Calculated properties

Sc2C (scandium carbide) (P-3m1)
functional: DFT-r2SCAN
a-axis length: 3.323 Å
lattice constant c: 5.662 Å

rhombohedral CdTiO3
functional: DFT-HSE06
calculated Eg: 4.64 eV
lab value: CdTiO3 (R-3): band gap = 4.0 eV (film, 151.04 nm, UV-Vis transmission)

Ti-Mo-Fe compound Ti2MoFe (P4/mmm)
functional: DFT-PBEsol
E_form: -0.23 eV/atom

O3 S1 (P2_1/c), Te incorporated on the S sublattice (TeS), 1 in 8
functional: DD-PBE0
calculated widest DOS gap near the Fermi level EF: 7.216 eV
calculated energy gap between occupied and unoccupied states: 7.216 eV